zincblende CdTe; DFT-r2SCAN; volume 35.2 Å^3/atom [experiment: volume 34.01 Å³/atom (diffraction)]
3R-WS2; rev-vdW-DF2; volume 18.1 Å^3/atom [experiment: volume 17.74 Å³/atom (diffraction)]
RbZnBr3 [P63/mmc, no. 194]; DFT-PBEsol; volume 29.5 Å^3/atom
PdPb2Sn2 [P2/c]; PET-MAD-S 1.6 (machine-learned potential); volume 26.2 Å^3/atom